Calculated properties

r2SCAN+rVV10 gives Mo2CrMn3 (space group R-3m, #166) (remark: doubtful: the reference from which the result counts may be unsound) a heat of formation of 0.2 eV/atom. PET-OMat-S (machine-learned potential) predicts that SrMnRuP2 (space group I-4m2, #119) (remark: not the ground state) has a Hill-averaged shear modulus GH of 34.64 GPa, a Hill Young's modulus EH of 88.88 GPa, a C11 of 151.7 GPa, a C12 of 50.58 GPa, a C13 of 55.47 GPa and a C33 of 60.61 GPa. MEAM (force field) predicts that VPd (space group Pmma, #51) (+1.5% [100] uniaxial strain, lateral dimensions fixed) has an E_strain of 3.118 meV/atom and an axial stress under uniaxial loading (tensile positive) of 4.555 GPa. PBEsol predicts that GeSi4C5 (space group I-4) has a hole conductivity effective mass (directional harmonic mean) of 0.469 m_0, a Hill-averaged shear modulus GH of 179.0 GPa, a Hill Young's modulus EH of 420.1 GPa, a C11 of 416.6 GPa and a C12 of 93.51 GPa. PBEsol predicts that CdAlPSe (space group R3m, #160) has an electron effective mass of 0.12 m_0. r2SCAN+rVV10 gives TiIr (space group Pnma, #62) a volume per atom of 15 Å³ per atom. When TiIr (P4/mmm) is measured, the volume is 14.74 Å³/atom (diffraction). LDA gives Li2Nb2Se3Te (space group P3m1, #156) (remark: doubtful) a static k value of 17. r²SCAN predicts that TiVW (space group P3m1) has a ρph(300 K) in the ab plane of 33.74 micro-ohm cm, a phonon resistivity ρph parallel to c at T = 300 K of 24.80 micro-ohm cm, a dimensionless electron–phonon coupling λel-ph of 0.744 and an electron mean free path at 300 K of 3.380 nm.